Computed values

r²SCAN predicts that cubic thallium arsenide (TlAs) (F4̄3m) (remark: doubtful: it includes the strain energy of another functional's geometry) has an E_f of 0.06 eV per atom. PBE gives a (001)-oriented orthorhombic NbPSe surface (Immm) (film 18.6 angstroms in thickness) an electronic DOS in a window of about ±0.2 eV centered on the Fermi energy of 0.505 states/eV per atom. HSE06@PBE predicts that a (001)-oriented B1 RbCl surface (film 6.5 angstroms in thickness) has an EA of 1.03 eV. Measurements on RbCl (Fm-3m) find an electron affinity of 0.5 eV (film, photoelectric yield with synchrotron radiation). PBE+D3 predicts that a freestanding sheet of Cu₂Te₄BrCl has an ionization energy of 5.08 eV. PBEsol gives the neutral point defect V_Al in trigonal indium aluminum nitride (InAlN₂) (P3m1) (cell size N_atoms = 36) an avg. 1NN radial relaxation around the defect (+ outward, − inward) of 0.354 angstrom and a largest displacement of a host atom of 0.396 angstrom. r2SCAN+D4 predicts that the (112̄0) surface of trigonal gallium aluminum arsenide (GaAl₂As₃) (P3m1) (film 8.0 angstroms in thickness) has a theoretical lowest direct band-gap energy E_dir of 1.698 eV. SevenNet-l3i5+D3(BJ) (machine-learned potential) predicts that the point defect N_O (site 2 of 4) in monoclinic lutetium tantalum niobium oxide (Lu₂TaNbO₈) (P2) (1 out of 16) has a substitutional energy of 4.97 eV. PBE gives the (110) surface of monoclinic strontium copper nitride (SrCu₂N₂) (P2/m) (film 10.0 angstroms in thickness) an electronic DOS in a window of about ±0.2 eV centered on the Fermi energy of 0.716 states/eV per atom. PBEsol gives the (010) surface of TiTaMo2 (Imm2) (4.4 Å film) a theoretical band gap of 0.00 eV. rev-vdW-DF2 predicts that the neutral point defect V_Ge in orthorhombic GeSi₅ (Imm2) (Si-rich limit, 30-atom supercell) (remark: doubtful: it includes the strain energy of another functional's geometry) has an energy of formation of 3.34 eV. LDA predicts that C substituting for N (site 1 of 8) in GeSi5N8 (Pm) (1 in 24) has a total magnetization of the cell of 1 μB and a maximum site-projected spin moment of 0.224 μB. EAM (force field) predicts that a (010)-oriented orthorhombic intermetallic Pd₂Al surface (Pnma) (film 6.2 angstroms in thickness) (remark: doubtful: this method may have relaxed the cell to another structure than the given one) has a γ_surf of 1.43 J/m^2. r²SCAN gives tetragonal CuZrSiAs (P4/nmm) (remark: doubtful: it includes the strain energy of another functional's geometry) an E_f of -0.68 eV per atom. PBE gives a (112̄0)-oriented trigonal In₃P₂Sb surface (P3m1) (film 8.6 angstroms in thickness) an EA of 3.88 eV. PBE+D3(BJ) predicts that a sheet of NbWS4 (Cm) (2 layers) has an average nearest-neighbor distance of 2.419 angstrom, a distance between the outermost atomic planes of 9.069 angstrom and an average interlayer distance d of 5.912 angstrom. PBE0+D3(BJ)-ATM gives NbVO5 (Cm) a theoretical band gap of 4.01 eV.